DFT results

We ran MACE-MPA-0+D3(BJ) (machine-learned potential) on a sheet of Nb2O5 (P21/m) (1 layer) and found that its cleavage energy E$_{cl}$ is 0.5 J/m².
As measured, bulk SnS2 (4-layer polytype, P63mc) has a band gap of 2.22 eV (optical absorption). When a sheet of 4H-SnS$_2$ (thickness 1 layer) is calculated with r²SCAN+rVV10, the calculated energy band gap is 1.9 eV.
When FeB-type MnB(001) surface (slab thickness = 6.1 Å) is calculated with PBEsol, the magnetization M is 0.8 μ_B/atom.
In the lab, HfSi (Pnma) shows a volume of 16.97 Å³/atom (diffraction). When FeB-type HfSi (Pnma) is calculated with PBEsol, the V/N is 17 Å³ per atom.
When MoCoSi(110) surface (#216) (slab thickness = 5.8 Å) is calculated with RPBE, the magnetization M is 0.0 μ_B/atom.
In experiments on Pd (fcc, Fm-3m), the mean surface energy is 2.1 J/m². When fcc Pd(110) surface (slab thickness = 4.1 Å) is calculated with LDA (remark: doubtful: it includes the strain energy of another functional's geometry), the γ$_{surf}$ is 2.2 J/m².
We ran rSCAN on the (101) surface of bct Sn (I4/mmm) (11.0 Å film) (remark: doubtful) and found that its near-Fermi-level density of states (DOS, window half-width ≈ 0.2 eV) is 0.596 states/eV per atom.
As measured, NaYS2 (R-3m) has a = 3.96 Å (X-ray diffraction). When NaYS$_2$ (#166) is calculated with r2SCAN, the length of lattice vector a is 3.973 Å and the c lattice constant is 19.82 Å.
As measured, TiC (Fm-3m) has a mean surface energy of 1.19 J/m² (polycrystal). When rocksalt TiC(110) surface (#225) (slab thickness = 7.6 Å) is calculated with PBE (remark: doubtful: it includes the strain energy of another functional's geometry), the γ$_{surf}$ is 3.6 J/m².
We ran SevenNet-l3i5 (machine-learned potential) on TiV$_3$Pd$_4$Si$_4$ (#6) and found that its θ$_D$ from elastic constants is 378.7 K.
When a tungsten substitutional on molybdenum in MoRu$_2$Al (#225) (1/8 substitution) is calculated with PBEsol (remark: doubtful), the near-Fermi-level density of states (DOS, window half-width ≈ 0.4 eV) is 0.749 states/eV per atom.
When Nb$_2$W$_3$(110) surface (#12) (slab thickness = 8.5 Å) is calculated with AM05, the work function Φ is 3.8 eV.
When Mn substituting for Cr in CuCrS2 (R3m) (1 in 7) is calculated with r²SCAN+rVV10, the net magnetic moment of the simulation cell (spin only) is 22 μB and the largest single-site spin moment (m$_{max}$) is 3.853 μB.
Experiment gives AlN (wurtzite, P63mc) an electron affinity of 1.9 eV (298 K). When layered hexagonal AlN(10$\bar{1}$0) surface (#194) (slab thickness = 14.3 Å) is calculated with PBE+D3, the electron affinity χ is 2.8 eV.
When a neutral vacancy on the magnesium sublattice (4-fold site) in Mg$_2$Ti$_3$O$_8$ (#186) (26-site supercell) is calculated with PBEsol, the mean radial displacement of the defect's first coordination shell (positive outward) is 0.154 Å and the displacement d$_{max}$ of the most displaced host atom is 0.182 Å.
We ran PBEsol on CoPtNi2Si4 (P21/m) and found that its ΔE$_f$ is -0.6 eV atom⁻¹.
We ran PBE on a niobium substitutional on zirconium (site 1 of 2) in ordered Hf$_{0.25}$Zr$_{0.75}$O$_2$ (#121) (1/6 substitution) and found that its length of lattice vector a is 5.112 Å, its c lattice constant is 10.56 Å, its average bond length at the dopant site (4 nearest neighbors) is 2.008 Å and its relative change in volume per atom is 0.080 %.
When a neutral vacancy on the tellurium sublattice (next to 3 Ge and 3 Te) in GeSb$_2$Te$_4$ (#166) (28-site supercell) is calculated with r2SCAN, the near-Fermi-level density of states (DOS, window half-width ≈ 0.4 eV) is 0.480 states/eV per atom.
We ran SevenNet-0 (machine-learned potential) on Rb$_2$Sb$_2$Al$_2$O$_7$ (#164) and found that its ΔE$_f$ is -2.2 eV atom⁻¹.
In experiments on bulk SiO2 (phase not stated), the band gap is 9.0 eV (indirect). When a (001) slab of low cristobalite (SiO$_2$) (slab thickness = 5.2 Å) is calculated with HSE06@PBE, the calculated energy band gap is 5.3 eV.
When SrPbZrRuO$_6$ (#82) is calculated with PBEsol, the V/N is 13 Å³ per atom.
When Al$_3$NPAs (#156) is calculated with HSEsol, the calculated electronic gap between occupied and empty levels is 0.065 eV.
When a germanium substitutional on phosphorus (site 1 of 2) in ordered Ga$_{0.5}$Al$_{0.5}$P (#26) (1/16 substitution) is calculated with PET-OMat-S (machine-learned potential), the substitution energy E$_{sub}$ is 1.8 eV.
When BaPbTiSnO$_6$ (#6) is calculated with PBE, the energy of mixing ΔE$_{mix}$ (reference states: BaPbTi$_2$O$_6$ and BaPbSn$_2$O$_6$, both in space group Pmm2) is 3.525 meV atom⁻¹.
We ran r²SCAN+D3(BJ) on a sheet of YCl (#166) (thickness 1 layer) and found that its cleavage energy E$_{cl}$ is 0.2 J/m².
When a chlorine substitutional on sulfur in MgSn$_2$SSe$_2$ (#164) (1/4 substitution) is calculated with r2SCAN, the length of lattice vector a is 4.077 Å, the c lattice constant is 10.29 Å, the average bond length at the dopant site (6 nearest neighbors) is 3.018 Å and the relative change in volume per atom is 1.480 %.
We ran PBE+D3(BJ) on a scandium substitutional on molybdenum in 2H-MoS$_2$ (#194) (doped at 1 in 8, biaxially strained by +0.75% in the (0001) plane) and found that its substitution energy E$_{sub}$ is 0.7 eV.
We ran LDA on NbW2MoS8 (P-6m2) (remark: doubtful) and found that its near-Fermi-level density of states (DOS, window half-width ≈ 0.4 eV) is 0.187 states/eV per atom.
We ran PBEsol on Ga$_2$Se$_3$(0001) surface (#178) (slab thickness = 6.4 Å) and found that its electron affinity χ is 4.0 eV.
We ran MACE-MPA-0 (machine-learned potential) on Mg2Cd2SeTe3 (C2) and found that its compression modulus is 35 GPa.
We ran PBEsol on Ag$_2$GeS$_3$(010) surface (#36) (slab thickness = 6.9 Å) and found that its mean nearest-neighbour (NN) spacing is 2.271 Å, its z$_{max}$ − z$_{min}$ of the slab's atomic positions is 4.472 Å and its shortest interatomic contact is 2.123 Å.
In the lab, Cu (fcc, Fm-3m) shows a density of 8.9 g/cm³ (298 K). When 4H-Cu is calculated with PBEsol, the length of lattice vector a is 2.520 Å, the c lattice constant is 8.204 Å, the ρ is 9.357 g/cm³, the mean nearest-neighbour (NN) spacing is 2.515 Å and the shortest interatomic contact is 2.515 Å.